Simulation summary

As measured, GaSb (P63mc) has a band gap of 0.84 eV (nanostructure, monochromated valence EELS onset).
Task: estimate the HSE06 result for 2H-GaSb.
Answer: calculated band gap 0.77 eV

Task: estimate the GW (G0W0@r2SCAN) result for ordered Mg₀.₂Cd₀.₈Se (R3m).
Answer: calculated band gap 1.84 eV

Task: estimate the PBEsol+SOC result for Ni2In (Fd-3m) (on the lattice of Cu2In).
Answer: calculated band gap 0.00 eV

Task: estimate the HSE06 result for AuCu2VSe4 (P-42m).
Answer: calculated band gap 1.42 eV

Q: What does LDA give for Ga₄InAs₄P (Imm2)?
A: The calculated band gap is 0.41 eV.

Task: estimate the GGA-PBEsol result for Al₅Ir (Pmmm) (biaxial ε∥ = +2.4%, (010) plane).
Answer: calculated band gap 0.00 eV

Task: estimate the WC result for Cu2NiO2 (P-3m1).
Answer: calculated band gap 0.00 eV

In the lab, unstrained CdS (phase not stated) shows a band gap of 2.42 eV (direct, bulk).
Q: What does sX-LDA give for B1 CdS (+0.5% uniaxial strain parallel to [110])?
A: The calculated band gap is 0.95 eV.